formula, space group, case, functional, remark, result, measured
NiCu4, C2/m, -, EAM (force field), -, shear modulus (Hill average) 55.14 GPa; Young's modulus (Hill average) 147.1 GPa; Poisson's ratio (Hill average) 0.334; longitudinal speed of sound in a polycrystal 4.991 km/s; transverse speed of sound in a polycrystal 2.494 km/s; elastic Debye temperature 366.7 K, -
NbTa₂Si₆, No. 21, -, WC, -, density of states within about 0.4 eV of the Fermi level 0.313 states/eV per atom, -
Sn₂Zr₂S₅Se₃, No. 8, "Se(Sn)⁰ defect (next to 5 S and 1 Se), 24 atoms per supercell, pure elements as reference", GGA-PBEsol, -, defect formation energy 1.71 eV, -
ZnMg₂O₃, No. 164, "(10-10)-oriented surface, film thickness 5.2 Å", GGA-PBE, -, electron affinity 4.12 eV, -
ZrHf₃N₄, No. 12, -, PET-OMat-S (machine-learned potential), -, lowest optical phonon at the zone centre (negative if imaginary) 114.2 cm⁻¹, -
LaSi2TaO8, I-4m2, "(100) surface, 3.4 Å film", HSE, -, electron affinity 4.46 eV, -
NiPt₂Fe, No. 47, -, PET-OMat-S (machine-learned potential), -, energy of formation -0.20 eV per atom, -
MgZnBr4, C2/m, -, PBE+D3(BJ), -, energy of formation -1.37 eV per atom, -
Sn₃TeSe₅, -, ultrathin sheet, r²SCAN, doubtful, electron affinity 5.17 eV, -
NiPd₅, No. 164, -, MEAM (force field), -, lowest optical phonon at the zone centre (negative if imaginary) 48.76 cm⁻¹, -
AuCsBr₃ perovskite, No. 139, -, GGA-PBE, -, theoretical band gap 0.77 eV, band gap 1.6 eV (optical measurement)
WC, P63/mmc, "(10-10) surface, 12.6 Å film", MACE-MPA-0 (machine-learned potential), -, surface energy 3.19 J/m², WC (P-6m2): mean surface energy 2.8 J/m²
TaGaTe₄, No. 10, "ultrathin sheet, thickness of 2 layers", PBE+rVV10L, -, density of states within about 0.2 eV of the Fermi level 0.416 states/eV per atom, -
In₃La, No. 221, "(111)-oriented surface, film thickness 10.8 Å", GGA-PBEsol, -, work function 3.58 eV, -
GaAl2N3, P3m1, -, GGA-PBEsol, -, lattice constant a 3.124 Å; lattice constant c 7.650 Å; density 4.256 g/cm³; mean distance to the nearest neighbour 1.901 Å; shortest distance between two atoms 1.887 Å, -
chalcopyrite GaAgS₂, No. 122, "(110)-oriented surface, film thickness 7.9 Å", PET-OMat-S+D3(BJ) (machine-learned potential), -, surface energy 0.58 J/m², -
Cr3Si-type AlNb₃, -, -, SCAN, -, density of states within about 0.4 eV of the Fermi level 1.204 states/eV per atom, -
AgK₂As, No. 63, -, GGA-PBEsol, -, shear modulus (Hill average) 11.88 GPa; Young's modulus (Hill average) 30.39 GPa; Poisson's ratio (Hill average) 0.279; longitudinal speed of sound in a polycrystal 3.222 km/s; transverse speed of sound in a polycrystal 1.784 km/s; elastic Debye temperature 192.6 K, -
GeSi₂, No. 164, "Ga(Ge) defect, substitution level 1/8", optB88-vdW, doubtful: it includes the strain energy of another functional's geometry, substitution energy 0.43 eV, -
MoNbSe4, P-6m2, "neutral Se vacancy (next to 3 Mo), 24-atom cell, from the pure elements", PET-OMat-S (machine-learned potential), doubtful: it includes the strain energy of another functional's geometry, defect formation energy 3.08 eV, -
InAs, -, "Asᵢ⁰ defect, 32-atom supercell, As-rich conditions", PET-OMat-S (machine-learned potential), -, defect formation energy 2.32 eV, -
Sc2Ge2S5, P-3m1, "sheet, 1 layer", GGA-PBE, -, electron affinity 4.96 eV, -
CdSnS2, R3m, "sheet, 1 layer", rev-vdW-DF2, -, cleavage energy 0.30 J/m², -
In₄O₃Te₃, No. 1, "Hᵢ⁰ defect, 30 atoms per supercell, pure elements as reference", r²SCAN, -, defect formation energy 0.26 eV, -